DFT results

Crystal & Symmetry & Case & Functional & Remark & Result & experiment \\
\hline
BaSrTi2O6 & Pm & uniaxial ε_[010] = +2.25%, ε⊥ = 0 & MS2 & doubtful: the cells may differ in a second way, such as a distortion that only some of them made, so their differences needn't come from the stated change & computed lowest direct band-gap energy E_dir 2.538 eV & BaSrTi2O6 (alloy, Pm-3m): smallest direct gap 3.96 eV (film, optical transmittance) \\
TiMo6Al & Pm-3 & under uniaxial strain of +3% in the [111] direction & PET-OMat-S (machine-learned potential) & - & elastic strain energy 9.551 meV/atom; uniaxial tensile stress (negative in compression) 6.637 GPa & - \\
InGa2B3N6 & P3m1 & - & PET-MAD-S 1.6 (machine-learned potential) & - & atomic volume 9 Å³/atom & - \\
Rb2MoO4 & C2/m & under uniaxial strain of +1.5% in the [100] direction & GGA-PBE & - & atomic volume 22 Å³/atom & unstrained Rb2MoO4 (C2/m): volume 20.24 Å³/atom (diffraction) \\
Si2GeO6 & C222 & (001) plane strained biaxially by -0.8% & GGA-PBEsol & - & longest Ge bond length in the first coordination shell 1.729 angstrom; out-of-plane strain normal to (001) 0.997 % & - \\
Sr2ZrTiO6 & P4/mmm & - & r²SCAN & - & mh* (harmonic average over directions) 1.399 m₀ & - \\
rutile TiO2 & P4_2/mnm & uniaxial ε_[001] = +2%, ε⊥ = 0 & GGA-PBEsol & - & lowest zone-centre optic mode frequency (negative when imaginary) -109.2 cm-1; average ε∞ 8.101; static refractive index n(0) averaged over directions 2.846 & unstrained TiO2 (rutile, P42/mnm): electronic permittivity 7.37 (weighted mean over directions), refractive index 2.58 (single crystal, at 633 nm) \\
epsilon-InSe & P-6m2 & -3% biaxial strain in the (0001) plane & PBE+D3(BJ) & - & lowest zone-centre optic mode frequency (negative when imaginary) 18.75 cm-1 & - \\
wurtzite SiGe & - & (10-10) plane strained biaxially by +2.4% & GGA-PBEsol & doubtful: the gap is so narrow that the bands may be crossed or inverted & computed lowest direct band-gap energy E_dir 0.281 eV & - \\
W2SSe2Te & P3m1 & - & DFT-LDA & - & atomic volume 20 Å³/atom & - \\
TaNb4P5 & P-6m2 & (0001) plane strained biaxially by +1% & PET-MAD-S 1.6 (machine-learned potential) & - & elastic strain energy 2.756 meV/atom; direction-averaged in-plane stress σip (positive for tension) 2.743 GPa & - \\
Sr2ScNbO6 & Pmm2 & - & MACE-MPA-0 (machine-learned potential) & without LO-TO splitting & highest phonon wavenumber at q = 0 (without LO–TO splitting) 761 cm-1 & - \\
CuH4VO4 & P-1 & - & rVV10 & doubtful: the gap is so narrow that the bands may be inverted & mh* (harmonic average over directions) 2.083 m₀ & - \\
CdBe2Ge2 & P4/nmm & - & DFT-LDA & - & theoretical density 6.164 g/cm³; avg. NN distance rNN 2.429 angstrom; cell parameter a 3.829 angstrom; c 10.13 angstrom; average distance from the Cd site to its 16 nearest neighbors 3.053 angstrom & - \\
AlBNAs & Pmm2 & at a pressure of 12 GPa & GGA-PBEsol & - & atomic volume 11 Å³/atom & - \\
SnSiO4 & P2 & - & GGA-PBE & - & atomic volume 16 Å³/atom & - \\